DFT results

1. NaAl5Ti2O12 (space group Pbam): r²SCAN shifted to the HSE06 gap n (E ∥ a, λ = 589 nm) 1.87, refractive index along the b axis at 589 nm 1.87, nc(589 nm) 1.95
2. Ca3In2Ga2 (space group C2/m): r²SCAN formation enthalpy -0.56 eV per atom
3. HfTaSe4 (space group C2/m): r²SCAN+rVV10 volume per atom 23.5 Å^3/atom
4. CaAg2Ga2 (space group I4/mmm): r²SCAN calculated energy band gap 0.00 eV
5. CsBiSeS (space group R3m): r²SCAN+rVV10 formation enthalpy -0.91 eV per atom
6. Y3Ag3HfSe8 (space group R-3m): r²SCAN+rVV10 calculated direct gap Eg^dir 1.53 eV, calculated energy gap including spin-orbit interaction 1.40 eV
7. C6H14ClGdN10O7 (space group P-1), 155Gd Mössbauer spectrum: r²SCAN+rVV10 δ(Gd) relative to the SmPd3 source 0.60 mm/s, quadrupolar coupling constant at the Gd nucleus 5.50 mm/s, Gd-site Vzz 12.5 ×10²¹ V/m², (Vxx − Vyy)/Vzz at the Gd site 0.64
8. KNaSnS3 (space group Cmcm): r²SCAN+rVV10 shifted to the HSE06 gap n (E ∥ a, λ = 589 nm) 2.27, refractive index along the b axis at 589 nm 2.19, nc(589 nm) 2.20
9. KTlNpCl6 (space group P-31c): r²SCAN+rVV10 electron DOS mass mde 17 m_e, effective density of states in the conduction band at 300 K 1.8e+21 per cm³, energy of the next same-spin conduction band above the lowest conduction band 0.00 eV, separation between the spin-up and spin-down conduction band minima 0.50 eV, hole effective mass mh* 10 m_e, valence band DOS mass 5.4 m_e
10. C12H14N2S6 (space group P-1): r²SCAN+rVV10 formation enthalpy -0.02 eV per atom
11. Y3Ga (space group Immm): r²SCAN rigidity modulus 37.3 GPa, Young modulus 90.1 GPa, Poisson's ratio ν 0.21, ρ_calc 5.01 g cm⁻³, K 50.9 GPa, elastic anisotropy (universal index) 0.33
12. Fr4AmO4 (space group C2/m): r²SCAN+rVV10 electron effective mass 4.30 m_e
13. IO3 (space group P-1): r²SCAN+rVV10 electron effective mass 0.71 m_e
14. Bi2(AsO5)(OH) (space group Cm): r²SCAN volume per atom 12.7 Å^3/atom
15. Rb2Ag2ThTe4 (space group C2/m): r²SCAN+rVV10 shifted to the HSE06 gap calculated energy difference ΔE (absorption onset minus band gap) 0.84 eV, photon energy hν at the 10 per micron onset of direct absorption 2.68 eV, direct optical absorption coefficient α at λ = 589 nm 1.4 per μm, ideal solar cell efficiency η (thickness L = 0.5 μm, direct absorption) 12.8 %
16. HfGa (space group I4_1/amd): r²SCAN volume-normalized absorption cross section of a small nanosphere in water (400–700 nm) 17 μm²/μm³, volume-normalized absorption cross section of a small nanosphere in water (700–1350 nm) 5.3 μm²/μm³
17. orthorhombic cobalt ditelluride: r²SCAN unsigned on-site spin magnetic moment (Co, w/ SOC) 1.17 μB, net spin moment with SOC 1.00 μB per formula unit
18. HoMoO4Br (space group P-1): r²SCAN second-order elastic constant C11 90.3 GPa, second-order elastic constant C12 14.4 GPa, second-order elastic constant C13 35.5 GPa, second-order elastic constant C22 130 GPa, second-order elastic constant C23 21.3 GPa, second-order elastic constant C33 118 GPa
19. Ti2Nb2GaC3 (space group P6_3/mmc): r²SCAN (remark: metallic, and in good metals electrons carry most of the heat) B/G 1.42, speed of longitudinal sound waves 7.78 km s⁻¹, sound velocity vT (shear mode) 4.69 km s⁻¹, average sound velocity 5.19 km s⁻¹, Debye temperature (ΘD) 666 K, lower limit of lattice thermal conductivity 1.8 W/m·K
20. LaAuSn (space group F-43m): r²SCAN per-atom electron population of the occupied Sn(5s) states 1.5, tin 5s band centre (filled states only, valence band top at zero) -7.11 eV, per-atom electron population of the occupied Sn(5p) states 2.9, tin 5p band centre (filled states only, valence band top at zero) -1.87 eV
21. Ca4N2HBr (space group R-3m): r²SCAN with spin–orbit coupling spin splitting of the valence band 0.00 meV, spin-splitting coefficient αVB 0.00 eV Å, SOC-induced conduction-band spin splitting 0.00 meV, k-linear conduction-band spin-splitting coefficient 0.00 eV Å
22. Ca5MnN5 (space group Pbcm): r²SCAN spacing between the uppermost valence band and the next one of like spin 0.00 eV
23. ZnN4H8Te (space group P21): r²SCAN+rVV10 second-order elastic constant C46 -0.4 GPa
24. Li3TiV2O6 (space group P-1): r²SCAN+U shifted to the HSE06 gap n (λ = 589 nm, E at 51° to b) 2.33, refractive index (589 nm, 35° from c) 2.07, refractive index for 589 nm light polarised at an angle of 18° to the a-axis 2.65
25. La4Sn5Ge2 (space group P2/m): r²SCAN per-atom electron population of the occupied La(5d) states 2.2, occupied La 5d band centre relative to EF -2.16 eV, per-atom electron population of the occupied La(4f) states 0.1, occupied La 4f band centre relative to EF -1.43 eV, per-atom electron population of the occupied Sn(5s) states 1.4, occupied Sn 5s band centre relative to EF -7.20 eV
26. selenium (space group C222_1): HSE calculated direct gap Eg^dir 2.27 eV, calculated energy gap including spin-orbit interaction 1.99 eV [experiment: Se (P3221): smallest direct gap 1.95 eV (at an unstated temperature); Se (hexagonal selenium, P3121): band gap 1.8 eV (quoted experimental value)]
27. MgPd4Sb2 (space group P4/mmm): r²SCAN per-atom electron population of the occupied Pd(4d) states 9.5, occupied Pd 4d band centre relative to EF -3.24 eV, per-atom electron population of the occupied Sb(5s) states 1.6, occupied Sb 5s band centre relative to EF -10.32 eV, per-atom electron population of the occupied Sb(5p) states 3.6, occupied Sb 5p band centre relative to EF -4.12 eV
28. C24H12Cl4O8S8 (space group C2/m): r²SCAN+rVV10 E_above_hull 311 meV per atom, cohesion energy 4.93 eV per atom, ρ_calc 1.95 g cm⁻³
29. potassium hypophosphite (space group C2/c): r²SCAN hole effective mass at 12° from [101] 2.0 m_e, hole effective mass at 10° from [10−1] 8.3 m_e
30. FeSn2F11 (space group Ibam): r²SCAN+U electron DOS mass mde 32 m_e, effective density of states in the conduction band at 300 K 4.6e+21 per cm³, energy of the next same-spin conduction band above the lowest conduction band 0.08 eV, hole effective mass mh* 8.2 m_e, valence band DOS mass 9.6 m_e, effective valence band density of states (300 K) 7.4e+20 per cm³
31. LaRuP2 (space group P2_1/m), 99Ru Mössbauer spectrum: r²SCAN chemical isomer shift of Ru relative to ruthenium metal -0.38 mm/s, quadrupolar coupling constant at the Ru nucleus 0.34 mm/s, Ru-site Vzz 4.45 ×10²¹ V/m², (Vxx − Vyy)/Vzz at the Ru site 0.07
32. AlTe (space group Fmm2): r²SCAN+rVV10 (remark: elastically unstable) second-order elastic constant C11 76.4 GPa, second-order elastic constant C12 10.8 GPa, second-order elastic constant C13 20.1 GPa, second-order elastic constant C22 26.7 GPa, second-order elastic constant C23 3.8 GPa, second-order elastic constant C33 74.7 GPa